Ho4NiB14 (P4/mnc): calculated and measured properties

Volume
- calculated, r2SCAN meta-GGA: 10.14 Å³/atom
- lab: 10.20 Å³/atom (300 K, diffraction)